Calculated properties

Calculations on monoclinic Ba4S3O in C2/m with PET-MAD-S 1.6 (machine-learned potential) yield a Hill shear modulus of 17.45 GPa, a modulus of elasticity (Hill average) of 46.39 GPa, a Poisson's ratio (Hill) of 0.329, an isotropic aggregate VP of 3.826 km/s, a speed of sound (shear waves, polycrystal) of 1.930 km/s and a Debye temperature derived from elastic moduli of 209.0 K.
With r²SCAN, we obtain for tetragonal Nb2VZn in P4/mmm a DOS within ~0.2 eV of EF of 0.834 states/eV per atom and a mean magnitude of the group velocity on the Fermi surface of 3.365 10⁵ m/s.
With PET-OMAD-S (machine-learned potential), we obtain for monoclinic Cd4S3Te in Cm (-1.5% uniaxial strain parallel to [100]) a lowest zone-centre optic mode frequency (negative when imaginary) of 14.99 cm^-1.
Calculations on hexagonal KCdP in P-6m2 with PET-OMat-S (machine-learned potential) yield a bulk elastic modulus of 29 GPa.
With mBEEF, we obtain for rhombohedral V3Mo2 in R-3m (at a pressure of 12 GPa) a DOS within ~0.2 eV of EF of 0.732 states/eV per atom.
Calculations on trigonal Ca3N2 in P-3m1 (under biaxial strain of +1.2% in the (10-10) plane) with SOGGA yield a cell volume per atom of 17.0 Å^3/atom.
With MS0, we obtain for tetragonal BaGe3Si in I4mm a cell volume per atom of 23.5 Å^3/atom.
With HSE, we obtain for NbRuMo4 in Cmm2 a cell volume per atom of 15.5 Å^3/atom.
When unstrained ZnSiP2 (I-42d) is measured, the static permittivity is 11.52 (average over crystal directions). With r2SCAN+D3(BJ)-ATM, we obtain for chalcopyrite ZnSiP2 (-3% uniaxial strain parallel to [110]) a static dielectric constant of 11.1.
With PET-OMAD-S+D3(BJ) (machine-learned potential), we obtain for rhombohedral Cd2HgZn2S5 in R3m an elastic stiffness c44 of 17.27 GPa, a Poisson's ratio (Hill) of 0.366, an isotropic aggregate VP of 4.206 km/s, a speed of sound (shear waves, polycrystal) of 1.934 km/s and a Debye temperature derived from elastic moduli of 231.9 K.
As measured, unstrained Sb2Te3 (rhombohedral, R-3m) has a band gap of 0.3 eV. With HSE06+D3(BJ), we obtain for rhombohedral Sb2Te3 (sheared by +3.6% between the [11-20] and [0001] axes) a calculated bandgap of 0.15 eV.
With TASK, we obtain for YNbO4 in Cmcm (remark: doubtful) a direction-averaged hole mass mh (harmonic mean) of 2.234 mₑ.